Calculated properties

NbH (I4/mmm) (biaxially strained by -0.75% in the (001) plane) was studied in LDA, where its N(E) within ~0.2 eV of E_F equals 0.556 states/eV per atom and its mean Fermi speed equals 4.644 10⁵ m/s. Within rev-vdW-DF2, α-MnS (Fm-3m) (-1.2% biaxial strain in the (001) plane) (remark: not the ground state) is found to have a N(E) within ~0.2 eV of E_F of 0.638 states/eV per atom, a mean Fermi speed of 5.486 10⁵ m/s, a spin polarisation near the Fermi level of -20.71 %, a highest spin moment of any atom of 3.875 μ_B, a strain energy of 2.820 meV per atom and an average in-plane stress (tensile positive) of -2.241 GPa. As measured, unstrained MnS (α, Fm-3m) has an ordered moment of 5 μB (for Mn, 4.2 K). Within PBE, rock-salt MnTe (remark: not the ground state) is found to have a N(E) within ~0.2 eV of E_F of 0.614 states/eV per atom, a mean Fermi speed of 5.362 10⁵ m/s, a spin polarisation near the Fermi level of -16.08 %, a shear modulus (VRH average) of 29.37 GPa, a Young's modulus (Voigt–Reuss–Hill average) of 72.37 GPa and a C11 of 102.1 GPa. Experimentally, MnTe (F-43m) has a Young's modulus of 34 GPa (film, nanoindentation on the). TaCr2 (Fd-3m) was studied in PBE, where its N(E) within ~0.2 eV of E_F equals 0.972 states/eV per atom. Cu2ZnSnO4 (P4mm) (at a pressure of 4.5 GPa) was studied in r2SCAN, where its N(E) within ~0.2 eV of E_F equals 0.269 states/eV per atom. CeHf (R-3m) was studied in PBE, where its N(E) within ~0.2 eV of E_F equals 2.344 states/eV per atom and its mean Fermi speed equals 2.734 10⁵ m/s. Within LAK, V4CN3 (P3m1) (under uniaxial strain of -0.75% in the [11-20] direction) is found to have a N(E) within ~0.2 eV of E_F of 0.632 states/eV per atom. Within LDA, PTaC2 (P63mc) is found to have a N(E) within ~0.2 eV of E_F of 0.701 states/eV per atom. Within PBEsol, Cu3GeTe (Pmmm) is found to have a N(E) within ~0.2 eV of E_F of 0.568 states/eV per atom. Within PBE+D3(BJ), WAsI (P-6m2) (at a pressure of 2 GPa) is found to have a N(E) within ~0.2 eV of E_F of 0.715 states/eV per atom. AuAgSn3 (C2) (under +3.6% shear between [001] and [010]) was studied in PBEsol, where its N(E) within ~0.2 eV of E_F equals 0.373 states/eV per atom, its strain energy equals 1.531 meV per atom and its τ equals 0.605 GPa. PdAu3Ag (P3m1) was studied in r2SCAN, where its N(E) within ~0.2 eV of E_F equals 0.304 states/eV per atom. Within r2SCAN, MoTaS4 (P-6m2) (using the MoReS4 cell parameters) is found to have a N(E) within ~0.2 eV of E_F of 0.369 states/eV per atom. Ag5Ge2 (R-3m) (biaxially strained by +1% in the (10-10) plane) was studied in PBEsol, where its N(E) within ~0.2 eV of E_F equals 0.319 states/eV per atom, its strain energy equals 0.760 meV per atom and its average in-plane stress (tensile positive) equals 0.773 GPa. Within PBE, WCrGe2Si2 (Amm2) (remark: doubtful) is found to have a N(E) within ~0.2 eV of E_F of 0.173 states/eV per atom. A 2D slab of NiFePBr (uniaxial strain of +1.6% in the sheet plane, transverse to the shortest primitive vector) was studied in r2SCAN, where its N(E) within ~0.2 eV of E_F equals 0.541 states/eV per atom, its strain energy equals 1.890 meV per atom and its 2D uniaxial stress σ (positive in tension) equals 1.068 N/m. LaB6 (Pm-3m) (using the CaB6 cell parameters) was studied in LDA, where its N(E) within ~0.2 eV of E_F equals 0.131 states/eV per atom. Within PW91, a 2D slab of SnSeTe is found to have a N(E) within ~0.2 eV of E_F of 0.720 states/eV per atom. RuCoAl2 (I4/mmm) (under uniaxial strain of -1% in the [100] direction) was studied in PW91, where its N(E) within ~0.2 eV of E_F equals 0.535 states/eV per atom, its strain energy equals 1.173 meV per atom and its uniaxial stress (+ tensile, − compressive) equals -3.002 GPa. Within r2SCAN, La2Mn2N3Cl3 (P-6m2) is found to have a N(E) within ~0.2 eV of E_F of 0.161 states/eV per atom, a spin polarisation near the Fermi level of 11.68 % and a highest spin moment of any atom of 4.138 μ_B. InTaSe4 (P-6m2) (at 1 GPa) was studied in r2SCAN+D3(BJ), where its N(E) within ~0.2 eV of E_F equals 0.752 states/eV per atom. Within PBEsol, Pb2ZrNbO6 (P4/mmm) (at a pressure of 12 GPa) is found to have a N(E) within ~0.2 eV of E_F of 0.405 states/eV per atom. TiMoSi2 (P21/m) (under uniaxial strain of -3.6% in the [001] direction) was studied in WC, where its N(E) within ~0.2 eV of E_F equals 0.433 states/eV per atom. rock-salt TiN (Fm-3m) (+0.5% uniaxial strain along [111]) was studied in optB88-vdW, where its N(E) within ~0.2 eV of E_F equals 0.433 states/eV per atom and its mean Fermi speed equals 6.857 10⁵ m/s. Within optB86b-vdW, Zr2AgCu3 (P3m1) is found to have a N(E) within ~0.2 eV of E_F of 0.644 states/eV per atom. InAlPSb (P3m1) (biaxially strained by -2% in the (11-20) plane) was studied in rev-vdW-DF2, where its N(E) within ~0.2 eV of E_F equals 0.101 states/eV per atom, its strain energy equals 6.376 meV per atom and its average in-plane stress (tensile positive) equals -1.863 GPa. ZrRuB (P-62m) was studied in PBEsol, where its N(E) within ~0.2 eV of E_F equals 0.264 states/eV per atom. A15 Mo3Ir (+2.4% biaxial (001) strain at constant perpendicular cell length) was studied in r2SCAN, where its N(E) within ~0.2 eV of E_F equals 1.175 states/eV per atom. Within PBE+D3(BJ), hcp Cd (P63/mmc) is found to have a N(E) within ~0.2 eV of E_F of 0.298 states/eV per atom and a mean Fermi speed of 11.66 10⁵ m/s. Hf5Co4Ni (P4/mmm) (biaxially strained by +1% in the (001) plane) was studied in PBEsol, where its N(E) within ~0.2 eV of E_F equals 0.972 states/eV per atom, its highest spin moment of any atom equals 0.000 μ_B, its strain energy equals 2.356 meV per atom and its average in-plane stress (tensile positive) equals 2.752 GPa. Within r2SCAN+rVV10, Ag2CuIn (P3m1) is found to have a N(E) within ~0.2 eV of E_F of 0.275 states/eV per atom and a mean Fermi speed of 10.82 10⁵ m/s. Within PBEsol+SOC, hcp Ru (P63/mmc) (at 2 GPa) is found to have a N(E) within ~0.2 eV of E_F of 0.763 states/eV per atom and a mean Fermi speed of 7.032 10⁵ m/s.